Formula, Space group, Theory, Remark, Result, experiment
rutile germanium(IV) oxide, -, MS2, -, aggregate shear modulus 145 GPa; polycrystalline elastic modulus E 361 GPa; Poisson coefficient ν in the isotropic approximation 0.249; elastic stiffness coefficient c11 308 GPa; elastic stiffness coefficient c12 164 GPa; elastic stiffness coefficient c13 180 GPa, "shear modulus = 150.9 GPa (rutile, 293 K, Hill average of single-crystal elastic constants, ultrasonic pulse), Young's modulus = 378 GPa (tetragonal), Poisson's ratio = 0.26 (tetragonal), C11 = 337.2 GPa (rutile structure, 298 K), C12 = 188.2 GPa (rutile structure, 298 K), C13 = 187.4 GPa (single crystal, ultrasonics)"
cubic triiron tetraoxide, -, DFT (r2SCAN), -, formation energy -1.65 eV per atom, "formation enthalpy = -1118 kJ/mol, or -1.655 eV/atom (magnetite, 298 K)"
C15 Co2Nb, Fd-3m, vdW-DF2, -, V/N 13.5 Å³ per atom, volume = 12.95 Å³/atom (diffraction)
L10 RhTi, -, PBE+D3, -, μ_spin(Ti) 0.00 Bohr magnetons, -
monoclinic nickel tungsten oxide (NiWO4), P2/c, HSEsol, the highest polar mode's, zone-center TO phonon frequency 893 1/cm, -
hexagonal Al3Pd2Sm, P6/mmm, DFT-LDA, -, V/N 17.0 Å³ per atom, volume = 17.76 Å³/atom (diffraction)
zinc aluminate spinel, Fd-3m, r²SCAN+D4, without LO-TO splitting, highest phonon wavenumber at q = 0 (without LO–TO splitting) 788 1/cm, "highest zone-centre phonon = 758 cm⁻¹ (single crystal, Raman)"
cadmium tin diphosphide chalcopyrite, -, r²SCAN+D4, -, calculated E_g^dir 0.84 eV, "band gap = 1.17 eV (chalcopyrite, 298 K, direct)"
orthorhombic FeBiBa2S5, Pnma, HSE06+D3, -, calculated E_g^dir 2.18 eV, "band gap = 1.28 eV (orthorhombic Pnma, powder, UV-vis-NIR absorption)"
rock-salt HfC, Fm-3m, SCAN, -, aggregate shear modulus 194 GPa; polycrystalline elastic modulus E 464 GPa; Poisson coefficient ν in the isotropic approximation 0.197; elastic stiffness coefficient c11 539 GPa; elastic stiffness coefficient c12 113 GPa; elastic stiffness coefficient c13 113 GPa, "shear modulus = 182 GPa (NaCl type, 298 K, sample density 11.94 g/cm3, not fully dense), Young's modulus = 462 GPa (polycrystal, 298 K, C/Hf 0.967, adjusted to zero porosity), Poisson's ratio = 0.18 (298 K), C11 = 500 GPa (B1 NaCl, 298 K), C12 = 114 GPa (B1 NaCl, 298 K)"
1T-VSe2, P-3m1, PBE0, -, calculated E_g^dir 1.52 eV, -
ZrB12, Fm-3m, MS2, -, V/N 7.7 Å³ per atom, "volume = 7.82 Å³/atom (293 K, diffraction)"